DFT results

HfSeTe in P3m1
functional: r2SCAN+rVV10
lowest zone-center optical phonon frequency (negative if imaginary): 91.39 1/cm

Mg3ZnO in Pm-3m
functional: SevenNet-0 (machine-learned potential)
remark: without LO-TO splitting
top zone-centre optical mode: 438 1/cm

As4AuZr2 in P-4m2, same cell size and shape as Zr2CuAs4
functional: r2SCAN meta-GGA
remark: without LO-TO splitting
top zone-centre optical mode: 242 1/cm

AgIn2PSe2 in I-4m2
functional: DFT-LDA
lowest zone-center optical phonon frequency (negative if imaginary): 28.64 1/cm

CoNi3 in R-3m
functional: DFT-LDA
density of states N(E) averaged over approximately E_F ± 0.2 eV: 1.307 states/eV per atom
⟨v_F⟩: 2.766 10⁵ m/s
spin polarization around the Fermi energy: -72.98 %
largest local spin magnetic moment μ_spin: 1.599 μ_B
measured: CoNi3 (alloy, Fm-3m): ordered moment 1.9 μB (for Co, neutron diffuse scattering)

CaCl4Na2 in C2/m
functional: evGW0@r2SCAN
calculated band gap E_g: 8.59 eV

NO2SbSr in Ima2
functional: mBEEF
m_e*: 1.10 m_e

C4Ca3MgN8 in R-3m
functional: DFT (PBEsol)
E_form: -0.87 eV per atom

Pd4Si in Cmmm
functional: HSE06 hybrid DFT
calculated band gap E_g: 0.00 eV

B2Mn2Pt in Cmmm
functional: mBEEF
density of states N(E) averaged over approximately E_F ± 0.2 eV: 0.423 states/eV per atom
spin polarization around the Fermi energy: -13.21 %
largest local spin magnetic moment μ_spin: 3.413 μ_B

MgNbI4 in R-3m
functional: rVV10
elastic constant C33: 34.18 GPa
elastic constant C44: 7.76 GPa
Poisson's ratio (Hill): 0.276

ordered AgSn0.5Ge0.5Br3 in R3
functional: r2SCAN meta-GGA
E_form: -0.70 eV per atom

Ag2ZnSiS4 in I-4, +0.8% uniaxial strain along [110]
functional: DFT (PBEsol)
volume per atom: 20.2 A^3/atom

CsLaSTe in R3m
functional: r2SCANh
calculated lowest direct bandgap: 2.923 eV

B2Ba2CdO6 in C2/m
functional: DFT (PBEsol)
static dielectric constant: 12.9

ordered In0.25Al0.75Sb in Pmm2, -1.6% uniaxial strain parallel to [100]
functional: DFT (PBEsol)
remark: doubtful
average ε_∞: 12.97
orientationally averaged refractive index in the long-wavelength limit: 3.602